Ti₂TaSiC₄ in P3m1 | PBEsol | volume 12.5 Å³/atom
Zr₄B₂SbS in P6̄m2 | r2SCAN+SOC | volume 17.8 Å³/atom
CoNiTa₄ in I422 | PBEsol | volume 15.1 Å³/atom
alpha-sodium aluminate | PET-MAD-S 1.6 (machine-learned potential) | volume 9.3 Å³/atom
Bi₂Ni₂LaMg in P3̄m1 | r²SCAN | volume 21.6 Å³/atom
Ta₂GeC in P6₃/mmc | MACE-MPA-0 (machine-learned potential) | volume 14.1 Å³/atom
SnRh₃ in Pm3̄m | PBEsol | volume 14.9 Å³/atom
ordered Ba₀.₅Sr₀.₂₅Ca₀.₂₅S in P2/m | PET-OMAD-S (machine-learned potential) | volume 28.1 Å³/atom
SiSe2 in I-42d, +3.6% biaxial strain in the (001) plane | PBEsol | volume 26.2 Å³/atom; vs experiment: unstrained SiSe2 (Ibam): volume = 28.28 Å³/atom (diffraction)
TiSe₂ (titanium diselenide) in Pbcn, -1.6% biaxial strain in the (001) plane | r²SCAN | volume 21.6 Å³/atom; vs experiment: unstrained TiSe2 (P-3m1): volume = 21.60 Å³/atom (diffraction)
ordered CuGaS₀.₅Te₁.₅ in C2 | PET-OMat-S+D3(BJ) (machine-learned potential) | volume 24.5 Å³/atom
Al₂BiLaO₆ in R3 | r²SCAN | volume 11.0 Å³/atom